Calculated properties

DFT-r2SCAN gives AgCsFr2F6 (space group Fm-3m) a unit cell dimension a of 9.676 angstrom, a crystallographic density Dx of 5.871 g/cm^3 and a mean nearest-neighbor separation of 2.425 angstrom.

Experimentally, SnS (Pnma) has a = 11.32, b = 4.05, c = 4.242 Å (diffraction, on the paper's own axes). Experimentally, SnS (orthorhombic, Pnma) at ambient pressure has a density of 5.08 g/cm³. DFT-r2SCAN gives alpha-SnS (space group Pnma) (at 4.5 GPa) a unit cell dimension a of 10.92 angstrom, a cell length b of 3.926 angstrom, a c-axis length of 4.222 angstrom, a crystallographic density Dx of 5.534 g/cm^3, a mean nearest-neighbor separation of 2.610 angstrom and a shortest center-to-vertex distance in the Sn coordination polyhedron of 2.610 angstrom.

r2SCAN+rVV10 gives ScGeSbTe4 (space group R3m) (+3% biaxial strain in the (0001) plane) a unit cell dimension a of 4.298 angstrom, a c-axis length of 40.67 angstrom, a crystallographic density Dx of 5.741 g/cm^3, a mean nearest-neighbor separation of 2.925 angstrom, a shortest center-to-vertex distance in the Ge coordination polyhedron of 2.845 angstrom and a first-shell Ge bond distance (max.) of 2.845 angstrom.

DFT-r2SCAN predicts that Pt4Zn3Al (space group I4/mmm) has a unit cell dimension a of 4.026 angstrom, a c-axis length of 13.99 angstrom, a crystallographic density Dx of 14.69 g/cm^3 and a mean nearest-neighbor separation of 2.650 angstrom.

DFT-r2SCAN gives CuAu-I ordered In0.5Ga0.5As (space group P-4m2) (+2% strain applied along the [001] axis) a unit cell dimension a of 4.128 angstrom, a c-axis length of 6.036 angstrom, a crystallographic density Dx of 5.398 g/cm^3, a mean nearest-neighbor separation of 2.524 angstrom, a shortest center-to-vertex distance in the In coordination polyhedron of 2.629 angstrom and a first-shell In bond distance (max.) of 2.629 angstrom.

In the lab, unstrained MgSiN2 (Pna21) shows a density of 3.12 g/cm³ (X-ray density, X-ray powder diffraction). DFT-r2SCAN predicts that chalcopyrite magnesium silicon nitride (under biaxial strain of +2% in the (001) plane) has a unit cell dimension a of 4.679 angstrom, a c-axis length of 7.765 angstrom, a crystallographic density Dx of 3.141 g/cm^3, a mean nearest-neighbor separation of 1.843 angstrom, a shortest center-to-vertex distance in the Si coordination polyhedron of 1.753 angstrom and a first-shell Si bond distance (max.) of 1.753 angstrom.

Experimentally, unstrained NaTbO2 (α-LiFeO2 type, I41/amd) has a = 4.631, c = 10.374 Å. DFT-PBEsol predicts that NaTbO2 (space group I41/amd) (-0.5% biaxial strain in the (001) plane) has a unit cell dimension a of 4.580 angstrom, a c-axis length of 10.33 angstrom, a crystallographic density Dx of 6.553 g/cm^3, a mean nearest-neighbor separation of 2.291 angstrom, a shortest center-to-vertex distance in the Na coordination polyhedron of 2.310 angstrom and a first-shell Na bond distance (max.) of 2.310 angstrom.

DFT-r2SCAN gives Al3PtLa2 (space group R-3m) (at p = 2 GPa) a unit cell dimension a of 5.633 angstrom, a c-axis length of 13.56 angstrom, a crystallographic density Dx of 7.404 g/cm^3, a mean nearest-neighbor separation of 2.946 angstrom, a shortest center-to-vertex distance in the La coordination polyhedron of 3.270 angstrom and a first-shell La bond distance (max.) of 3.451 angstrom.